PtP₂SnSe₆ [C2, monoclinic] by r2SCAN+rVV10 → calculated direct gap Eg,dir 0.865 eV
Mo₂SSe₃ [P-3m1, trigonal], (0001) biaxial strain, ε = -0.8% by GFN1-xTB (tight binding) (remark: doubtful: it relaxed to a cell whose proportions differ from the given one's by over 8%) → calculated direct gap Eg,dir 1.224 eV
Na₂PtH₄ [I4/mmm, tetragonal], (100) biaxial strain, ε = +3% by LDA → calculated direct gap Eg,dir 1.900 eV
willemite-II Si3N4 [I-43d], +1.6% uniaxial strain along [001] by HSE06@PBE → calculated direct gap Eg,dir 5.638 eV; vs experimental value: unstrained Si3N4 (Fd-3m): band gap = 4.85 eV (powder, soft X-ray emission and absorption)
A-type yttrium oxide, using the Gd₂O₃ cell parameters by PBE → calculated direct gap Eg,dir 4.415 eV; vs experimental value: unstrained Y2O3 (Ia-3): band gap = 5.6 eV (approximate)
HfSiO₄ (hafnium silicate) [Ima2, orthorhombic] by PBE → calculated direct gap Eg,dir 4.491 eV
ScLaO₃ [R3c, rhombohedral] by revPBE → calculated direct gap Eg,dir 4.288 eV; vs experimental value: ScLaO3 (Pnma): band gap = 6.0 eV (onset of optical conductivity)
CdZnTe2 [P3m1] by GW (G₀W₀@LDA) → calculated direct gap Eg,dir 1.427 eV
ScNbO₄ (scandium niobate) [P-4m2, tetragonal], under 5 GPa pressure by PBEsol → calculated direct gap Eg,dir 2.223 eV; vs experimental value: ScNbO4 (P2/c): optical gap = 4.8 eV (from a fit with excitons, not a Tauc plot, at room temperature, by diffuse reflectance, on a powder)
B1 potassium fluoride by LDA → calculated direct gap Eg,dir 6.443 eV; vs experimental value: band gap = 10.7 eV (rocksalt)
HfZr2TiSe8 [P-4m2] by PBE (remark: doubtful: the gap is so narrow that the bands may be crossed or inverted) → calculated direct gap Eg,dir 0.114 eV
α-quartz silica by r2SCAN → calculated direct gap Eg,dir 6.897 eV; vs experimental value: SiO2 (P42/mnm): optical gap = 8.75 eV (single crystal, 290 K, optical absorption threshold)
In3GaTe2S2 [P3m1], -0.75% biaxial strain in the (0001) plane by r2SCAN → calculated direct gap Eg,dir 0.876 eV
CuAlF4 [Cmmm], at 1 GPa by PBE → calculated direct gap Eg,dir 0.709 eV
MgBi₂HfO₆ [R3, rhombohedral], using the MgBi₂TiO₆ cell parameters by r2SCAN → calculated direct gap Eg,dir 3.332 eV
rock-salt LiBr [Fm-3m], +5.4% shear strain between [001] and [110] by PBEsol → calculated direct gap Eg,dir 4.788 eV; vs experimental value: unstrained LiBr (Fm-3m): band gap = 7.9 eV
Cs₂PbGeI₆ [Fm-3m, cubic], (001) biaxial strain, ε = +3% by HSE06@PBE → calculated direct gap Eg,dir 1.277 eV
In₄SeS₃ [Pm, monoclinic] by GW (G₀W₀@PBE) → calculated direct gap Eg,dir 2.025 eV
Mg₃SeTe₂ [P3m1, trigonal], (0001) biaxial strain, ε = -1% by HSE06@PBE → calculated direct gap Eg,dir 2.639 eV
ZrGeSi₄N₈ [Pm, monoclinic], (001) biaxial strain, ε = -3.6% by PBE → calculated direct gap Eg,dir 2.137 eV
SnPtS2Se2 [P3m1] by optB88-vdW → calculated direct gap Eg,dir 1.155 eV
InAlO₃ [R-3c, rhombohedral], using the YAlO₃ cell parameters by PBE → calculated direct gap Eg,dir 1.953 eV
CaZn₃S₃Se [P3m1, trigonal] by HSEsol → calculated direct gap Eg,dir 2.747 eV
SnSeTe, nanosheet by rSCAN (remark: doubtful: the gap is so narrow that the bands may be crossed or inverted) → calculated direct gap Eg,dir 0.757 eV